Calculated properties

trigonal S₃SeSn₂ in P3m1, +1.5% (11-20) biaxial strain by PET-OMat-S+D3(BJ) (machine-learned potential) => strain energy per atom 2.287 meV atom⁻¹, average in-plane stress (σxx + σyy)/2 (tensile > 0) 1.014 GPa
arsenolite (As2O3) in Fd-3m by SevenNet-l3i5+D3(BJ) (machine-learned potential) => G_VRH 9.42 GPa, Young's modulus E in the Hill approximation 22.10 GPa, c11 21.10 GPa, c12 6.33 GPa, c44 11.09 GPa, Hill-averaged Poisson ratio 0.173 [experiment: As2O3 (amorphous): shear modulus 4.5 GPa, Young's modulus 11.9 GPa, Poisson's ratio 0.32]
hexagonal GaN in P6₃/mmc by rev-vdW-DF2 (remark: doubtful: the result may have an error that comes from the set-up or the analysis) => c11 334.2 GPa, c12 213.7 GPa
Ni3Cu in Cmmm by DFT-PBE (remark: doubtful: it includes the strain energy of another functional's geometry) => E_form 0.05 eV atom⁻¹
EuPbTi2O6 in I-42m by DFT (LDA) => magnetic moment per atom 0.68 μB per atom
rhombohedral Bi₂Te₃ in R-3m by optB88-vdW => V/N 35.6 A^3/atom [experiment: volume 33.87 Å³/atom (diffraction)]
rhombohedral MgO₂Zn in R-3m, +2.4% equibiaxial strain in (0001), other strain components zero by PBE+D3 (remark: doubtful) => lowest zone-centre optic mode frequency (negative when imaginary) 151.9 1/cm
tetragonal Bi₂GeSe₂Te₂ in I-4m2, at p = 2 GPa by DFT-PBE => V/N 30.5 A^3/atom
MoSi2-type AlAu₂ by CHGNet 0.3.0 (machine-learned potential) (remark: without LO-TO splitting) => ω_max(Γ) 216 1/cm
hexagonal Gd₂O₃, -1% uniaxial deformation along [11-20] by MACE-MPA-0+D3(BJ) (machine-learned potential) => V/N 14.1 A^3/atom [experiment: unstrained Gd2O3 (Ia-3): volume 15.70 Å³/atom (diffraction)]
Ta2F in C2/m by PW91 => E_form -0.86 eV atom⁻¹
orthorhombic Ag₃Ni₃Sn₂ in Pmm2 by PET-OMat-S (machine-learned potential) => B0 110 GPa
FeB-type NiY, +2.25% (100) biaxial strain by SevenNet-0 (machine-learned potential) => strain energy per atom 4.260 meV atom⁻¹, average in-plane stress (σxx + σyy)/2 (tensile > 0) 1.489 GPa
orthorhombic AlN₃ScY in Imm2, -3% (010) biaxial strain by B3LYP => theoretical minimum vertical band gap 2.876 eV
orthorhombic Al₂AsO₈P in P222 by PBE+D3(BJ) => theoretical minimum vertical band gap 3.598 eV
rhombohedral GeS₄Sb₂ in R3m by DFT (LDA) (remark: doubtful: the gap is so narrow that the bands may be inverted) => hole eff. mass (directional harmonic avg.) 0.165 m₀
rhombohedral BeSe₄Zn₃ in R3m by DFT-r2SCAN => V/N 21.4 A^3/atom
Au by DFT-PBE => V/N 17.9 A^3/atom [experiment: volume 16.88 Å³/atom (293 K, diffraction)]
monoclinic CN₅Ti₆ in P2/m, -3% uniaxial deformation along [010] by LAK => theoretical energy gap 0.00 eV
rhombohedral Ge₇Si₆Sn in R3 by PET-OMat-S (machine-learned potential) => B0 67 GPa
tetragonal BaO₈SrW₂ in I-4 by DFT-PBEsol (remark: without LO-TO splitting) => ω_max(Γ) 918 1/cm
rhombohedral CaO₂₄P₆Ti₄ in R-3, +0.75% uniaxial deformation along [0001] by DFT-PBEsol => unit cell dimension a 8.436 Å, cell parameter along the c axis 22.09 Å, mass density 2.933 g/cm^3, mean nearest-neighbor separation 1.603 Å, smallest first-neighbour distance of calcium 2.422 Å, maximum first-shell Ca–neighbour separation r_max 2.422 Å [experiment: unstrained CaO24P6Ti4 (NaSiCON type, R-3): a = 8.375, c = 22.061 Å]
tetragonal CsF₆Mg₂Rb in P4/mmm by PBE0@PBE => theoretical minimum vertical band gap 10.12 eV
rutile-type Br₂Ca in P4₂/mnm, at p = 2 GPa by MACE-MPA-0 (machine-learned potential) => V/N 32.3 A^3/atom [experiment: Br2Ca (Pnnm) at ambient pressure: volume 32.74 Å³/atom (diffraction)]
orthorhombic Nb₃Sb₂Ta₃ in Pmm2 by WC => theoretical energy gap 0.00 eV
trigonal AlGaN₂ in P3m1, +0.75% uniaxial deformation along [0001] by HSE06@PBE => theoretical minimum vertical band gap 3.761 eV
Mg5STe4 in I4/mmm by PET-MAD-S 1.6 (machine-learned potential) (remark: without LO-TO splitting) => ω_max(Γ) 346 1/cm
zinc-blende CdSe by PET-OMat-S (machine-learned potential) (remark: without LO-TO splitting) => ω_max(Γ) 155 1/cm [experiment: zone-centre TO phonon 169 cm⁻¹ (zincblende, 300 K)]
corundum-type In₂O₃ in R-3c, applied [1-100]–[0001] shear of +4.5% by DFT-PBEsol => lowest zone-centre optic mode frequency (negative when imaginary) 119.7 1/cm
Al2NP in P3m1, +1% biaxial strain in the (0001) plane by AM05 => lowest zone-centre optic mode frequency (negative when imaginary) 145.9 1/cm
tetragonal CNNb₂ in P4/nmm, +4.5% uniaxial deformation along [001] by DFT-PBEsol => density of states within about 0.2 eV of the Fermi energy 0.476 states/eV per atom
NTi by DFT (LDA) => V/N 9.2 A^3/atom [experiment: volume 9.51 Å³/atom (diffraction)]